First-principles data

Sn2HfTiO6 (Amm2)
functional: SevenNet-l3i5 (machine-learned potential)
ΔE_f: -2.39 eV atom⁻¹

orthorhombic VWCN (No. 31)
functional: DFT-r2SCAN
remark: doubtful: it includes the strain energy of another functional's geometry
ΔE_f: -0.68 eV atom⁻¹

rhombohedral LaTi2BiO6 (No. 155)
functional: DFT-PBE
ΔE_f: -2.60 eV atom⁻¹

NiSi (P63/mmc)
functional: DFT-PBEsol
ΔE_f: -0.49 eV atom⁻¹
measured: NiSi (Pnma): formation enthalpy = -89.6 kJ/mol, or -0.464 eV/atom (298 K)

TaMn2 (P63/mmc)
functional: DFT-r2SCAN
remark: doubtful: it includes the strain energy of another functional's geometry
ΔE_f: 0.00 eV atom⁻¹
measured: formation enthalpy = -0.15 eV per atom (give or take 0.026, by direct synthesis calorimetry)

orthorhombic W3GeSi5 (No. 44)
functional: PET-MAD-S 1.6 (machine-learned potential)
ΔE_f: -0.22 eV atom⁻¹

trigonal Ta6CN2 (No. 163)
functional: DFT-r2SCAN
ΔE_f: -0.94 eV atom⁻¹

InScPI (P-6m2)
functional: DFT-PBE
remark: doubtful: it includes the strain energy of another functional's geometry
ΔE_f: -0.73 eV atom⁻¹

cubic PbNbO3 (No. 221)
functional: MACE-MPA-0 (machine-learned potential)
ΔE_f: -2.07 eV atom⁻¹

trigonal PtIrAl (No. 156)
functional: r2SCAN+rVV10
remark: doubtful: it includes the strain energy of another functional's geometry
ΔE_f: -0.60 eV atom⁻¹

TaWN2 (P-6m2)
functional: PET-OMAD-S (machine-learned potential)
ΔE_f: -0.84 eV atom⁻¹

trigonal Ga3PAs2 (No. 156), ordered P3m1 structure with 17% unlike-atom pairs
functional: PET-MAD-S 1.6+D3(BJ) (machine-learned potential)
ΔE_f: -0.45 eV atom⁻¹

tetragonal PdSi (No. 140)
functional: DFT-PBE
remark: doubtful: it includes the strain energy of another functional's geometry
ΔE_f: -0.40 eV atom⁻¹
measured: PdSi (Pnma): formation enthalpy = -54 kJ/mol

Ga2NSb (P3m1)
functional: DFT-PBEsol
ΔE_f: -0.11 eV atom⁻¹

tetragonal Ge3Si (No. 115)
functional: LAK
ΔE_f: 0.03 eV atom⁻¹

W4S3Se4Te (P3m1)
functional: DFT-r2SCAN
remark: doubtful: it includes the strain energy of another functional's geometry
ΔE_f: -0.62 eV atom⁻¹

AlB5N6 (Amm2)
functional: rev-vdW-DF2
ΔE_f: -1.10 eV atom⁻¹

orthorhombic Sr2ScMnO5F (No. 47)
functional: DFT-PBEsol
remark: not the ground state
ΔE_f: -2.89 eV atom⁻¹

Sn4GeSiO8 (P3m1)
functional: RPBE
remark: doubtful: it includes the strain energy of another functional's geometry
ΔE_f: -1.22 eV atom⁻¹

monoclinic Pt8Ge3Si5 (No. 6)
functional: DFT-r2SCAN
ΔE_f: -0.61 eV atom⁻¹

monoclinic W2Mo2S7Se (No. 8)
functional: PET-OMat-S+D3(BJ) (machine-learned potential)
ΔE_f: -0.94 eV atom⁻¹

Sr2HfPbO6 (I4/m)
functional: DFT-r2SCAN
ΔE_f: -2.77 eV atom⁻¹

tetragonal LuTaO4 (No. 115)
functional: DFT-r2SCAN
ΔE_f: -3.45 eV atom⁻¹

rhombohedral MgZn4S5 (No. 160)
functional: DFT-PBE
ΔE_f: -0.92 eV atom⁻¹